{"compound": "tetragonal Na2CaMgAs2", "space_group": "P-4m2, no. 115", "method": "DFT-r2SCAN", "mass per unit volume [g/cm^3]": 2.755, "mean nearest-neighbour (NN) spacing [angstrom]": 2.845, "cell parameter a [angstrom]": 4.667, "c lattice constant [angstrom]": 7.200, "average distance from the Na site to its 14 nearest neighbors [angstrom]": 3.606}
{"compound": "GaSb", "method": "DFT-r2SCAN", "average κ_L at room temperature [W/(m·K)]": 38.19, "average lattice thermal conductivity of the isotopically pure crystal at room temperature [W/(m·K)]": 39.20, "experimental value": "thermal conductivity 40 W/(m K) (300 K)"}
{"compound": "hexagonal ScTe", "space_group": "P63/mmc, no. 194", "system": "(0001) in-plane biaxial strain of +0.8%", "method": "TM", "V/N [Å³/atom]": 25, "experimental value": "unstrained ScTe (P63/mmc): volume 24.71 Å³/atom (293 K, diffraction)"}
{"compound": "CdZn3S3Se", "space_group": "P3m1", "method": "DFT-PBEsol", "directionally averaged hole effective mass (harmonic mean) [m0]": 0.332, "arithmetic mean of the Voigt and Reuss shear moduli [GPa]": 27.19, "isotropic Young's modulus in the Voigt–Reuss–Hill (VRH) scheme [GPa]": 72.13, "elastic tensor component C11 [GPa]": 105.7, "elastic tensor component C12 [GPa]": 52.63}